Simulation summary

crystal & space group & system & functional & mean atomic volume [Å3/atom] & measured \\
\hline
thallium hexachlorostannate & Fm$\bar{3}$m & -0.75% isotropic strain within the (001) plane & DFT-LDA & 25 & unstrained Tl2SnCl6 (Fm-3m): volume 27.53 Å³/atom (diffraction) \\